Calculated properties

Q: What does mBEEF give for Pd2Ga (space group I4/mcm, no. 140)?
A: The density of states within about 0.2 eV of the Fermi level is 0.370 states/eV per atom.

Task: estimate the PBEsol result for W3Mo2 (space group Fmmm, no. 69) (uniaxial [001] strain of +0.75%).
Answer: density of states within about 0.2 eV of the Fermi level 0.537 states/eV per atom and uniaxial stress, positive in tension 2.716 GPa

Task: estimate the PBEsol result for AgScTeS (space group I2_12_12_1, no. 24).
Answer: formation energy -0.83 eV/atom

Q: What does PBEsol give for Pd2AgSb (space group P4/mmm, no. 123)?
A: The density is 10.98 g/cm³, the mean distance to the nearest neighbour is 2.792 Å, the lattice constant a is 4.477 Å, the lattice constant c is 3.337 Å and the mean distance from the Sb site to its 12 nearest neighbours is 2.917 Å.

Task: estimate the PET-OMat-S (machine-learned potential) result for TiTa4Re5 (space group P4/mmm).
Answer: lowest optical phonon at the zone centre (negative if imaginary) 51.88 cm⁻¹

Q: What does r2SCAN give for FeCo8 (space group I4/mmm, no. 139) (uniaxial [110] strain of +1%)?
A: The net magnetic moment is 1.91 μB/atom.

Task: estimate the PBEsol+DMFT result for V2Al (space group Fmmm, no. 69).
Answer: largest lasting moment of a d shell in the paramagnet 0.241 μB, largest instantaneous moment of a d shell 1.898 μB and mass enhancement of the quasiparticles 1.319

Task: estimate the r2SCAN result for La3Y2LuO9 (space group P3m1, no. 156) ((10-10) biaxial strain, ε = -2.25%).
Answer: lattice constant c 17.46 Å, density 6.913 g/cm³, mean distance to the nearest neighbour 2.310 Å, shortest distance from Y to its first shell of neighbours 2.235 Å and strain normal to the (10-10) plane 3.326 %

Task: estimate the AM05 result for Ti3SnO (space group Pm-3m, no. 221).
Answer: volume 14.4 Å³/atom

Q: What does SOGGA give for Os6BSi2 (space group P-62m)?
A: The density of states within about 0.2 eV of the Fermi level is 0.617 states/eV per atom.

Task: estimate the HSE06 result for MnFe6 (space group C2/m, no. 12) (uniaxial [010] strain of +1%) (remark: not the ground state; doubtful: it relaxed to a cell whose proportions differ from the given one's by over 8%).
Answer: volume 13.4 Å³/atom

Task: estimate the r2SCAN+D3(BJ) result for TaWV2Se8 (space group Imm2, no. 44) (ferromagnetic configuration).
Answer: net magnetic moment 0.17 μB/atom

Q: What does HSE06 give for MgZrPd2 (space group I-4m2) (remark: doubtful: it includes the strain energy of another functional's geometry)?
A: The formation energy is -0.77 eV/atom.

Task: estimate the optPBE-vdW result for CdSiN2 (space group R-3m, no. 166) (keeping the CdCN2 lattice).
Answer: density of states within about 0.2 eV of the Fermi level 0.162 states/eV per atom and mean Fermi velocity 2.949 10⁵ m/s

Task: estimate the r2SCAN result for As6WO12 (space group R-3).
Answer: volume 15.3 Å³/atom

Q: What does PBEsol give for Ta4RhAl (space group I422, no. 97) (remark: without LO-TO splitting)?
A: The highest zone-center phonon frequency is 438 cm-1.

Task: estimate the HSE06+BSE result for C14H10 (space group P21) (at 4 GPa).
Answer: binding energy of the lowest direct exciton 0.665 eV and refractive index at 589 nm with excitons 2.231

Task: estimate the r2SCAN+rVV10 result for H8Ni3P2O12 (space group P2_1/c, no. 14).
Answer: formation energy -1.55 eV/atom

Task: estimate the PBEsol result for Ta3Ru3AgAl (space group Pmm2, no. 25).
Answer: lowest optical phonon at the zone centre (negative if imaginary) 88.58 cm⁻¹

Task: estimate the r2SCAN result for V4CoNi3Si4 (space group Pmm2) (at 4 GPa).
Answer: density of states within about 0.4 eV of the Fermi level 0.556 states/eV per atom

Q: What does HSE06+D3 give for C16H24Cl4CuN2 (space group C2, no. 5)?
A: The lattice constant a is 10.37 Å, the lattice constant b is 7.173 Å, the lattice constant c is 13.68 Å, the density is 1.473 g/cm³, the mean distance to the nearest neighbour is 1.207 Å and the β of the conventional cell is 95.24 °.
In the lab, it shows a = 10.542, b = 7.244, c = 13.903 Å (single crystal, 293 K, single-crystal X-ray diffraction, on the paper's own axes).

Q: What does MS2 give for Fe2Mo (space group P6_3/mmc, no. 194) ((11-20) biaxial strain, ε = +0.75%)?
A: The density of states within about 0.4 eV of the Fermi level is 1.000 states/eV per atom, the spin polarisation near the Fermi level is 0.04 % and the largest spin moment on one atom is 1.548 μB.

Q: What does r2SCAN give for Fe3C2 (space group Cmcm, no. 63) (remark: doubtful: it includes the strain energy of another functional's geometry)?
A: The formation energy is 0.33 eV/atom.

Task: estimate the SG4 result for InAl2GaSb3As (space group Pm, no. 6) ((001) biaxial strain, ε = +1%).
Answer: volume 28.9 Å³/atom